Calculated properties

According to r²SCAN, Mo1 O8 V2 in C2, monoclinic (NM calculation) has a calculated density of 3.93 g cm⁻³ and an atomization energy per atom of 5.69 eV per atom.
According to r²SCAN, Na3TiF6 in P21/c has a volume per atom of 12.6 A^3/atom.
In experiments on ZnSiAs2 (I-42d), the formation enthalpy is -92.9 kJ/mol, or -0.241 eV/atom. At the r2SCAN+rVV10 level, chalcopyrite ZnSiAs2 in I-42d shows an enthalpy of formation of -0.27 eV per atom.
At the r2SCANh level, anti-K2NiF4-type Ba$_4$As$_2$O shows an enthalpy of formation of -1.80 eV per atom.
At the r²SCAN level, Ag2 Ba1 P4 in I4/mmm, tetragonal shows a net magnetic moment μ of 0.00 μB/atom.
According to r²SCAN, Co15 Y2 Zn2 in R$\bar{3}$m, rhombohedral has an enthalpy of formation of -0.07 eV per atom.
At the r2SCANh level, MgAl2SnP4 in I-4 shows a net magnetic moment μ of 0.00 μB/atom.
Experiment gives ZnIn2S4 (phase not stated) a band gap of 2.6 eV (single crystal, photoelectric measurements). According to HSE06, ZIS in I$\bar{4}$2m, tetragonal has a calculated band gap of 1.74 eV.
At the GGA-PBE level, Cd1 Eu1 Pd1 in Pnma, orthorhombic shows a calculated density of 8.60 g cm⁻³, an energy relative to the most stable decomposition products of -28 meV/atom, an atomization energy per atom of 2.77 eV per atom and a DOS at E$_F$ of 0.71 per eV per atom.
According to r2SCAN+U, I1 Li2 O7 V1 in P$\bar{1}$, triclinic has a calculated direct gap E$_g$^dir of 2.86 eV.
At the r2SCAN+U level, Cr1 F7 K1 Mo1 in Cm, monoclinic shows a calculated density of 3.88 g cm⁻³ and an energy relative to the most stable decomposition products of 88 meV/atom.
According to r²SCAN, B6 Cd1 O10 in C2, monoclinic has a calculated density of 3.20 g cm⁻³ and an atomization energy per atom of 6.31 eV per atom.
According to r²SCAN, As2 Cd1 La1 Li1 in P$\bar{3}$m1, trigonal has an enthalpy of formation of -1.06 eV per atom.
In experiments on PbS (Fm-3m), the volume is 26.15 Å³/atom (diffraction). According to r²SCAN, B1 lead(II) sulfide has a volume per atom of 26.6 A^3/atom.
At the r2SCAN+rVV10 level, PbBiO2I in P4/mmm shows a shear modulus of 29 GPa and a Young's modulus of 74 GPa.
According to r²SCAN, Ac1 Ni2 O6 Pb1 in Fm$\bar{3}$m, cubic has a calculated density of 9.44 g cm⁻³, an atomization energy per atom of 4.96 eV per atom and a DOS at E$_F$ of 0.381 per eV per atom.